At the DFT-PBEsol level, In4AlBN6 (P3m1) (pressure: 4 GPa) shows a unit-cell parameter a of 3.325 Å, a c of 16.02 Å, a volumetric mass density of 6.289 g/cc, a mean nearest-neighbour distance of 1.935 Å, a d_min(In–first shell) of 2.093 Å and a longest In bond length in the first coordination shell of 2.149 Å.
According to DFT (r2SCAN), Cd4ZnTe5 (Imm2) has a ΔE_f of -0.56 eV per atom.
According to DFT (r2SCAN), CoPt3GeSi3 (Pm) has a density of states N(E) averaged over approximately E_F ± 0.2 eV of 0.262 states/eV per atom.
According to PBE+D3(BJ), Fe4S3Te (P4mm) (+1% (001) biaxial strain) has a unit-cell parameter a of 3.651 Å, a c of 10.07 Å, a volumetric mass density of 5.532 g/cc, a mean nearest-neighbour distance of 2.195 Å, a d_min(Te–first shell) of 2.471 Å and a longest Te bond length in the first coordination shell of 2.471 Å.
According to hybrid DFT (HSE06), selenium (Se) (P3121) (+0.75% (0001) biaxial strain) has a calculated lowest direct bandgap of 1.255 eV. Measurements on unstrained Se (P3221) find a smallest direct gap of 1.95 eV (at an unstated temperature).
At the PET-MAD-S 1.6 (machine-learned potential) level, MgZn3S4 (Amm2) shows a mean atomic volume of 20.3 Å³/atom.
According to DFT (r2SCAN), TiInP2 (P4/mmm) (fixed ScInP2 cell) has a mean nearest-neighbour distance of 2.692 Å and a ⟨d⟩ from the Ti site to its 6 NNs of 2.716 Å.
According to MACE-MPA-0 (machine-learned potential), cubic SrRuO3 (Pm-3m) has a shear modulus (VRH average) of 58.30 GPa, an aggregate Young's modulus Y (VRH) of 157.0 GPa, a c11 of 238.6 GPa, a c12 of 136.5 GPa, a c44 of 63.68 GPa and a Poisson's ratio ν_H in the Hill approximation of 0.346. In the lab, SrRuO3 (Pnma) shows a shear modulus of 60.1 GPa (sound velocities), a Young's modulus of 161 GPa (sound velocities) and a Poisson's ratio of 0.343 (polycrystal, 97% dense, ultrasonic pulse-echo).
At the MACE-MPA-0+D3(BJ) (machine-learned potential) level, In3GaSe2S2 (R3m) (+2% biaxial strain in the (0001) plane) shows a mean atomic volume of 27.9 Å³/atom.
At the DFT-PBEsol level, CuMgSe2 (R3m) (-1% uniaxial strain parallel to [0001]) shows a density of states N(E) averaged over approximately E_F ± 0.2 eV of 0.598 states/eV per atom, a mean Fermi velocity ⟨v_F⟩ of 3.575 10⁵ m/s, a strain energy per atom of 0.463 meV/atom and an axial stress under uniaxial loading (tensile positive) of -0.516 GPa.
According to MACE-MPA-0 (machine-learned potential), InAl3P3As (Pmm2) has a mean atomic volume of 22.7 Å³/atom.
According to PW91, PdSe2 (Pa-3) has a mean atomic volume of 20.8 Å³/atom. When PdSe2 (Pbca) is measured, the volume is 21.20 Å³/atom (diffraction).
According to DFT (r2SCAN), rubidium (Rb) (Im-3m) has a mean atomic volume of 94.6 Å³/atom. As measured, it has a volume of 88.14 Å³/atom (77 K, diffraction).
According to SevenNet-l3i5 (machine-learned potential), an ultrathin sheet of TaWSe4 (uniaxial strain ε_yy = +0.5%, y in-plane and ⊥ shortest lattice vector) has a strain energy per atom of 0.178 meV/atom and a uniaxial stress as force per unit width (positive for tension) of 0.332 N/m.
At the DFT (LDA) level, Cd3Bi2S2Cl8 (C2/m) shows a m_e* of 0.69 m₀.
According to rVV10, SnReS4 (P-6m2) has a density of states N(E) averaged over approximately E_F ± 0.2 eV of 0.387 states/eV per atom.